DFT results

When B2NP (I-42d) (+2% uniaxial strain along [100], other dimensions held) is calculated with HSE06 hybrid DFT, the calculated band gap Eg is 3.2 eV.
We ran MS2 on ordered Sn₀.₂₅Si₀.₇₅ (P3m1) and found that its calculated band gap Eg is 0.3 eV.
When ordered CaSe₀.₅Te₀.₅ (R-3m) is calculated with TASK, the calculated band gap Eg is 2.8 eV.
When In4Ga2P3As3 (P3m1) (at 2 GPa) is calculated with HSE06 hybrid DFT, the calculated band gap Eg is 0.9 eV.
When Cu3Au-type Ni₃In (-1.2% [001] uniaxial strain) is calculated with WC, the calculated band gap Eg is 0.0 eV. As measured, unstrained Ni3In (P63/mmc) has a band gap of 0 eV (a metal, no gap).
We ran BEEF-vdW on Pb (Im-3m) and found that its calculated band gap Eg is 0.0 eV. Experiment gives Pb (Fm-3m) a band gap of 0 eV (a metal, no gap).
When TiIrCu (Cmcm) (in the unit cell of ZrIrCu) is calculated with HSE06 hybrid DFT, the calculated band gap Eg is 0.0 eV.
When ZnCu₂ (Fd-3m) is calculated with HSE12s, the calculated band gap Eg is 0.0 eV.
We ran OFR2 on L10 MnPd (remark: not the ground state) and found that its calculated band gap Eg is 0.0 eV.
When Y₄S₂TeSeH₄ (C2/m) is calculated with optB86b-vdW, the calculated band gap Eg is 1.9 eV.
When Co2Sn3Pb (Fmm2) (at 8 GPa) is calculated with HSE06 hybrid DFT, the calculated band gap Eg is 0.0 eV.
We ran HSE06 hybrid DFT on ordered In₀.₂₅Ga₀.₅Al₀.₂₅As (C2/m) and found that its calculated band gap Eg is 0.0 eV.
When In₂NAs (Pmc2₁) (in the unit cell of In₂NP) is calculated with HSE06 hybrid DFT, the calculated band gap Eg is 0.0 eV.
When ordered AsSbSe₀.₅S₀.₅Te₂ (P2/m) is calculated with HSE06+D3(BJ) (remark: doubtful: the gap is so narrow that the bands may be crossed or inverted), the calculated band gap Eg is 0.0 eV.
When Mn₂Rh₂BiSb (P-4m2) is calculated with PBEsol+DMFT, the calculated band gap Eg is 0.0 eV.
We ran TM on W3Ti (P4/mmm) and found that its calculated band gap Eg is 0.0 eV.
We ran HSEsol on Ti2IrSi3 (P4/mmm) (on the lattice of Ru2IrSi3) and found that its calculated band gap Eg is 0.0 eV.
We ran r2SCAN-L on Pd₂CuSn (P4/mmm) and found that its calculated band gap Eg is 0.0 eV.
When Ba₂CN₂Br₂ (C2/m) ((001) plane strained biaxially by -1.5%, remaining dimensions unchanged) is calculated with DD-RSH-CAM+SOC, the calculated band gap Eg is 6.5 eV.
When Sn6SiO8 (F-43m) (at 5 GPa) is calculated with DFT (PBEsol), the calculated band gap Eg is 0.7 eV.
We ran HSE06 hybrid DFT on Mg₂Sc₂Ni (Fmmm) and found that its calculated band gap Eg is 0.0 eV.
When Sc₃Rh₃Ge₂Si (P-62m) is calculated with HSE06 hybrid DFT, the calculated band gap Eg is 0.0 eV.
When ordered MgVI₁.₅Br₂.₅ (Cm) is calculated with GW (G₀W₀@r2SCAN) (remark: not the ground state), the calculated band gap Eg is 3.7 eV.
We ran HSE06 hybrid DFT on ordered GaP₀.₅Sb₀.₅ (R3m) (under biaxial strain of +1.2% in the (0001) plane) and found that its calculated band gap Eg is 0.2 eV.
When ordered Ta₀.₅Nb₁.₅CN (P-6m2) is calculated with MS1, the calculated band gap Eg is 0.0 eV.
We ran HSE06 hybrid DFT on ZrW2Si2 (P4/mbm) and found that its calculated band gap Eg is 0.0 eV.
When yttrium monoxide (P6₃/mmc) is calculated with HSE06 hybrid DFT, the calculated band gap Eg is 0.0 eV.
We ran RS-DDH on Sr₆Te₄SSe (C2/m) and found that its calculated band gap Eg is 2.9 eV.
We ran r2SCAN meta-GGA on MoNbAl6 (C2/m) and found that its calculated band gap Eg is 0.0 eV.
We ran TASK on MgSn2HgS4 (P2/m) (on the lattice of MgSn2HgSe4) and found that its calculated band gap Eg is 0.0 eV.
When LaIrPt (P-6m2) is calculated with GAM, the calculated band gap Eg is 0.0 eV.
When MgTi₂Zr (P4mm) is calculated with HSE06 hybrid DFT, the calculated band gap Eg is 0.0 eV.